Simulation summary

| Compound | Space group | System | Functional | Remark | Result | measured |
|---|---|---|---|---|---|---|
| As<sub>8</sub>GeSi<sub>3</sub>Zn<sub>4</sub> | C2 | - | SevenNet-l3i5 (machine-learned potential) | - | formation energy per atom -0.16 eV per atom | - |
| AlGeSc(100) slab | Cmcm | slab thickness = 7.9 Å | HSE06 | doubtful: it includes the strain energy of another functional's geometry | surface energy γ 1.31 J m-2 | - |
| Sc6IrSb2 | P-62m | - | PET-OMAD-S (machine-learned potential) | - | compression modulus 79 GPa | - |
| Pb<sub>3</sub>SSn<sub>2</sub>Te<sub>4</sub> | R3m | - | LDA | - | electron effective mass m* 0.16 m₀ | - |
| CuLuSe<sub>3</sub>Sr | Cmcm | - | PBEsol | - | calculated largest gap near E<sub>F</sub> 0.920 eV; calculated energy gap between occupied and unoccupied states 0.920 eV | - |
| Ga<sub>2</sub>MgSe<sub>2</sub>Te<sub>2</sub> | P1 | neutral Te vacancy (V<sub>Te</sub>) (site 2 of 2), 35 atoms per supercell | r²SCAN | - | mean outward relaxation of the nearest neighbours around the defect -0.208 Å; largest displacement magnitude among host-lattice atoms 0.777 Å | - |
| Au4Cu4In | I4/m | (100) surface, 4.0 Å film | PBEsol | - | surface energy γ 1.38 J m-2 | - |
| Ca2Al2O5 | Ima2 | As substituting for O (site 1 of 3), 5% As | DD-RSH-CAM | doubtful | calculated largest gap near E<sub>F</sub> 3.083 eV | - |
| Ti<sub>2</sub>W(010) slab | P2<sub>1</sub>/m | slab thickness = 11.2 Å | r2SCAN+SOC | - | E<sub>vac</sub> − E<sub>F</sub> 4.38 eV | - |
| Ga<sub>2</sub>MoNi<sub>9</sub> | P4/mmm | neutral antisite Ga on the Mo sublattice (Ga<sub>Mo</sub>), 48 atoms per supercell | HSE06 | - | DOS within ~0.4 eV of E<sub>F</sub> 0.481 states/eV per atom | - |
| MoSe<sub>3</sub>TaTe | Cm | 2D sheet, 1-layer | r2SCAN+D3(BJ) | - | avg. NN distance r<sub>NN</sub> 2.581 Å; geometric thickness (center to center of the outermost atoms) 3.856 Å; length of lattice vector a 3.436 Å; b-axis length 11.85 Å | - |
| GaMgS<sub>3</sub>SeV | Cm | - | r²SCAN | - | calculated E<sub>g</sub> 0.80 eV | - |
| AlInZr<sub>2</sub>(110) slab | P4/mmm | slab thickness = 8.6 Å | r²SCAN | - | DOS within ~0.2 eV of E<sub>F</sub> 0.814 states/eV per atom | - |
| Bi<sub>4</sub>SeTe<sub>5</sub>(010) slab | C2/m | slab thickness = 8.7 Å | SevenNet-0 (machine-learned potential) | - | surface energy γ 0.21 J m-2 | - |
| CoMg<sub>2</sub>MnN<sub>2</sub>Ni<sub>4</sub> | I4/mmm | - | r²SCAN | not the ground state | total magnetic moment per atom 0.54 μB per atom | - |
| Cd4ZnSTe4 | R3m | (11-20) surface, 4.4 Å film | r²SCAN | - | E<sub>vac</sub> − E<sub>VBM</sub> 5.73 eV | - |
| 3R-indium(II) selenide | - | 2D sheet, 3-layer | HSE06+D3 | - | EA 4.40 eV | InSe (layered, R3m): electron affinity 4.45 eV (few layers) |
| Hf4ZrC5 | I4/m | (110) surface, 15.5 Å film | HSE06 | - | calculated E<sub>g</sub> 0.00 eV | - |
| Mg<sub>4</sub>Pt<sub>3</sub> | R-3m | - | PBEsol | - | DOS within ~0.2 eV of E<sub>F</sub> 0.322 states/eV per atom; Hill shear modulus 39.05 GPa; modulus of elasticity (Hill average) 103.8 GPa; C<sub>11</sub> 163.6 GPa; C<sub>12</sub> 85.78 GPa; C<sub>13</sub> 65.82 GPa | - |
| Ge<sub>2</sub>PtTi(010) slab | Pmc2<sub>1</sub> | slab thickness = 19.3 Å | PBEsol | - | DOS within ~0.2 eV of E<sub>F</sub> 0.665 states/eV per atom | - |
| BaAl4Se7 | Pc | neutral Se vacancy (site 4 of 7), 24-atom cell | LAK | - | calculated largest gap near E<sub>F</sub> 2.571 eV; calculated energy gap between occupied and unoccupied states 2.571 eV | - |
| TaIr3 | R-3m | (0001) surface, 17.8 Å film | MS1 | - | E<sub>vac</sub> − E<sub>F</sub> 5.44 eV | - |
| Cu<sub>3</sub>Ga<sub>2</sub>Hf<sub>2</sub>Ni | P3m1 | neutral antisite Cu on the Ga sublattice (Cu<sub>Ga</sub>) (next to 6 Cu), relative to the pure elements, supercell of 32 atoms | rev-vdW-DF2 | doubtful: it includes the strain energy of another functional's geometry | formation enthalpy 0.88 eV | - |
| Ag<sub>4</sub>Al<sub>3</sub>Ba<sub>4</sub>GaMg<sub>4</sub> | R3m | - | r²SCAN | - | calculated E<sub>g</sub> 0.00 eV | - |
| Co<sub>6</sub>FeNiPd<sub>2</sub> | Amm2 | - | BEEF-vdW | - | calculated E<sub>g</sub> 0.00 eV | - |
| Cu<sub>2</sub>Te<sub>3</sub>Zr(001) slab | C2/m | slab thickness = 7.1 Å | PET-OMAD-S (machine-learned potential) | - | surface energy γ 0.39 J m-2 | - |
| Ca<sub>6</sub>S<sub>5</sub>(010) slab | C2/m | slab thickness = 17.9 Å | HISS | - | calculated E<sub>g</sub> 1.19 eV | - |
| RhPd | P-3m1 | (0001) surface, 8.9 Å film | LDA | - | DOS within ~0.2 eV of E<sub>F</sub> 1.757 states/eV per atom | - |
| Co<sub>3</sub>MnNi<sub>3</sub> | P6<sub>3</sub>/m | - | MEAM (force field) | - | Hill shear modulus 83.77 GPa; modulus of elasticity (Hill average) 219.5 GPa; C<sub>11</sub> 316.7 GPa; C<sub>12</sub> 145.6 GPa; C<sub>13</sub> 124.1 GPa; C<sub>33</sub> 315.5 GPa | - |
| PdSe<sub>4</sub>Sn | - | neutral Se vacancy (V<sub>Se</sub>) (next to 2 Pd and 1 Sn) in a sheet, 36 atoms per supercell | rev-vdW-DF2 | - | E<sub>vac</sub> − E<sub>VBM</sub> 5.49 eV | - |
| Al<sub>2</sub>As<sub>2</sub>BP | P3m1 | Zn on the Al site (Zn<sub>Al</sub>) (next to 3 As and 1 P), sublattice concentration 1/8 | mBEEF | doubtful: it includes the strain energy of another functional's geometry | ΔE<sub>sub</sub> 1.25 eV | - |
| Mo<sub>3</sub>Nb<sub>2</sub>Ta | P2/m | - | PBEsol | - | DOS within ~0.4 eV of E<sub>F</sub> 0.703 states/eV per atom | - |